Simulation summary

compound; space group; method; result; expt.
(105) Fe5Pt4Au surface; P4/mmm; r²SCAN; surface energy per unit area 1.76 J/m^2; -
C15 ZrMo2; Fd-3m; r²SCAN; "ρ 8.60 g/cm^3; ΔE vs. competing phases -107 meV per atom; cohesive energy 5.77 eV per atom; total density of states (TDOS) at E_F 0.50 per eV per atom"; density 8605 kg/m³, or 8.605 g/cm³ (C15 Laves, polycrystal, X-ray density)
KGd3O2NBr3; Fmmm; an estimate of Ce³⁺'s light (PBEsol ΔSCF and a learned potential's force constants); "estimated Stokes shift for trivalent cerium 0.39 eV; estimated PL linewidth of each Ce(III) doublet component at T = 300 K 272 meV"; -
(10-1) ordered Zr2W1.5Mo1.5Re surface; C2/m; r²SCAN; surface energy per unit area 3.16 J/m^2; -
ZrGaAlGe; I-4m2; r²SCAN; bulk modulus B_0 110 GPa; -
Zn4In2O7; P63/mmc; DD-r²SCANH with spin-orbit coupling; difference between the lowest direct and fundamental band gaps (E_dir − E_g) in DD-r2SCANH 0.00 eV; -
Cd14SnTe16; Cm; r²SCAN+rVV10; formation energy from the elements -0.46 eV per atom; -
TiNb2B4; Immm; r²SCAN; net spin moment 0.00 μB/atom; -
SiTe2; I-42d; r²SCAN; "ρ 2.27 g/cm^3; ΔE vs. competing phases 35 meV per atom; cohesive energy 3.14 eV per atom"; SiTe2 (CdI2 type, P-3m1): density 4.39 g/cm³ (pycnometry)
MgScGaO4; P2/m; HSE06; "electron Fermi-surface complexity factor calculated with the HSE06 hybrid functional 1; effective mass m* of electrons along the axis of smallest mass from the HSE06 hybrid functional 0.35 m_e; effective mass m* of electrons along the axis of largest mass from the HSE06 hybrid functional 0.50 m_e; minimum same-k energy spacing from the lowest conduction band to the next near the conduction band minimum in HSE06 1.33 eV; assured electron complexity factor (HSE06) 1; assured electron DOS mass m_de calculated with the HSE06 hybrid functional 0.41 m_e"; -
W3TeS5; Cm; a fit to the RPA's screening (on r²SCAN's bands); screening parameter μ 1.34 Å⁻¹; -
Ba2Ge4MoSi3O18; Pm; r²SCAN; "ρ 4.44 g/cm^3; cohesive energy 5.65 eV per atom"; -
rock-salt PbS; -; G₀W₀@r²SCAN (with r²SCAN's spin-orbit coupling added); "calculated direct QP gap (G₀W₀+SOC) 0.42 eV; calculated difference between the direct and fundamental band gaps (G0W0+SOC) 0.00 eV"; -
Ni2Pd3Pt; P4/mmm; r²SCAN; net spin moment 0.53 μB/atom; -
Mn2SiB2; Cmmm; r²SCAN; formation energy from the elements -0.30 eV per atom; -
Ni2GeTe; P3m1; r²SCAN; "shear modulus G 22 GPa; Young's modulus E 57 GPa"; -
CsZr3Se6; P-31m; r²SCAN; "ρ 4.29 g/cm^3; ΔE vs. competing phases -8 meV per atom; cohesive energy 4.95 eV per atom; total density of states (TDOS) at E_F 0.38 per eV per atom"; -
La24Cu7MnO48; C2/m; r²SCAN+U; "ρ 6.41 g/cm^3; ΔE vs. competing phases 19 meV per atom"; -
Hf3Zr6Pb2C6; P-31m; r²SCAN; net spin moment 0.00 μB/atom; -
Ag2CdSnSe3S; Cm; r²SCAN+rVV10; "ρ 5.58 g/cm^3; ΔE vs. competing phases 18 meV per atom; cohesive energy 3.18 eV per atom"; -
PdAuRe2N4; Pmmm; r²SCAN; formation energy from the elements 0.23 eV per atom; -
KCu2PaSe4; C2/m; r²SCAN; "shear modulus G 15 GPa; Young's modulus E 38 GPa"; -
Tm6YP3S6; P-31m; r²SCAN; "shear modulus G 45 GPa; Young's modulus E 111 GPa"; -
V2O5; P4/nmm; r²SCAN+U; net spin moment 0.00 μB/atom; -